compound, symmetry, case, theory, remark, calculated energy gap [eV], lab value
ordered HgTe0.875Se0.125, "F-43m, No. 216", -, HSE06, -, 0.0, -
AuMo7Se16, "P1, No. 1", -, HSE06, -, 0.5, -
Be7Cd16O24Pb, "Pm, No. 6", -, r2SCANh, -, 1.1, -
BGaNb4, "Cmcm, No. 63", -, r2SCAN, -, 0.0, -
Ba24O40RuV7, "I-4m2, No. 119", -, r2SCAN+U, -, 0.4, -
InSe3Si, "R-3, No. 148", -, HSE06, -, 1.6, -
Ba2N8Si5, "Pmn21, No. 31", -, DD-RSH-CAM with spin-orbit coupling, -, 4.9, "optical gap = 4.0 eV (approximate, reflection spectra)"
ScAu2, I4/mmm, -, r2SCAN+rVV10, -, 0.0, -
MgCdZn2Te4, I-42m, -, HSE06, -, 2.2, -
Sr2(O2)F2, C2/m, -, r2SCAN+rVV10, -, 3.5, -
BeTe2Zn, "I-42d, No. 122", -, HSE06, -, 2.8, -
ordered ZnSe0.2S0.8, "I-4m2, No. 119", -, QSGW, -, 4.0, -
Ag16Cd8O32PdSi7, "P1, No. 1", -, r2SCAN, -, 0.4, -
KAg2PS4, I-42m, -, HSE06, -, 2.3, "optical gap = 2.92 eV (at an unstated temperature, from a Tauc plot)"
In4SnTe7, "Pmn21, No. 31", -, HSE06, -, 1.5, -
MnSiTa, "Ima2, No. 46", nonmagnetic calculation, r2SCAN, -, 0.0, -
ferrous telluride (FeTe), "Cmme, No. 67", -, HSE06, -, 1.1, -
Li4N2Sr, "I41/amd, No. 141", -, HSE06, -, 1.8, -
CuMg2InSe4, I-42m, -, HSE06, -, 1.9, -
CoIr4, "I4/m, No. 87", -, r2SCAN, -, 0.0, -
F4NaSm, "P1, No. 1", -, r2SCAN, 4f levels left out, 8.2, -
NASICON-type sodium dizirconium tris(phosphate), -, -, HSE06, -, 6.2, -
HfN64Ta63, "Fm-3m, No. 225", -, r2SCAN, -, 0.0, -
Ag7Ga8O16Tl, "C2/m, No. 12", -, DD-r2SCANH with spin-orbit coupling, -, 2.3, -
PTi3, "P42/n, No. 86", -, r2SCAN, -, 0.0, -
Mg16P16PdSr7, "Cm, No. 8", -, r2SCANh, -, 0.6, -
CoMn2Sn3, "Cmmm, No. 65", -, r2SCAN, -, 0.0, -
CdIn4Sb4Se, "Cm, No. 8", -, HSE06, -, 0.4, -
MgHg4S5, I-4m2, -, HSE06, -, 1.0, -
GeHg2Te4, "I-42m, No. 121", -, HSE06, -, 1.1, "GeHg2Te4 (I-4): band gap = 0.4 eV (polycrystal, Goldsmid-Sharp estimate from the measured Seebeck maximum)"
Mg8Sb15SeSn8, "C2, No. 5", -, HSEsol, -, 0.0, -
GeRb2S3, "C2/m, No. 12", -, HSE06, -, 3.4, -